Simulation summary

LiGe2 (No. 166) by r2SCAN -> bulk modulus K 36 GPa
Zr3Pt4P4 (I-42m) by r2SCAN+D3(BJ) (remark: doubtful) -> static k value 18.4
SbAs3Se6 (No. 11), [100] axis strained uniaxially by -1.6% by r2SCAN+D3(BJ) -> computed min. direct gap 0.766 eV
Zr5Al2C3 (R-3m) by r2SCAN+SOC -> mean density of states in a window of roughly ±0.2 eV centred on EF 0.276 states/eV per atom
Ca3Cu2O5 (Immm) by SevenNet-l3i5 (machine-learned potential) -> cell volume per atom 12.5 Å3/atom
Y3SiN (Pm-3m) by LDA (remark: doubtful: it includes the strain energy of another functional's geometry) -> enthalpy of formation -1.15 eV/atom
Ga2Cu4AgLiS8 (No. 38), under biaxial strain of -1% in the (010) plane by r2SCAN -> mean density of states in a window of roughly ±0.4 eV centred on EF 0.635 states/eV per atom, elastic strain energy 1.179 meV atom⁻¹, avg. in-plane stress (+ = tension) -1.004 GPa
Hf2TeSeH2Br2 (No. 6) by rev-vdW-DF2 (remark: doubtful) -> CBM effective mass 0.54 m₀
SiCl3 (No. 148), shear strain of +0.75% between the [1-100] and [11-20] directions by HSE06+BSE -> binding energy of the first direct exciton 2.075 eV, lowest dipole-allowed exciton energy 4.446 eV, n(589 nm) with excitonic effects 1.755
Ta2Se (No. 12) by PBEsol -> cell volume per atom 18.0 Å3/atom; vs measured: Ta2Se (P4/nmm): volume 18.67 Å³/atom (diffraction)
Co2TaY2 (No. 71) by PBEsol -> enthalpy of formation -0.18 eV/atom
CaAuAs (P-6m2), +1.2% uniaxial strain along [1-100] by r2SCAN -> mean density of states in a window of roughly ±0.2 eV centred on EF 0.231 states/eV per atom, ⟨vF⟩ 4.307 10⁵ m/s, elastic strain energy 0.900 meV atom⁻¹, uniaxial tensile stress (negative in compression) 1.061 GPa
stishovite (SiO2) by GW (G0W0@HSE06) -> computed energy gap 8.93 eV; vs measured: optical gap 8.75 eV (single crystal, 290 K, optical absorption threshold)
TiMg2O4 (No. 74), at p = 16 GPa by PBEsol -> cell volume per atom 9.8 Å3/atom
HfZr3CN3 (No. 123) by PET-OMat-S (machine-learned potential) -> lowest q = 0 optical phonon frequency ν_opt (minus sign if imaginary) 165.9 1/cm
Zr5C4O (No. 71) by r2SCAN -> cell volume per atom 12.9 Å3/atom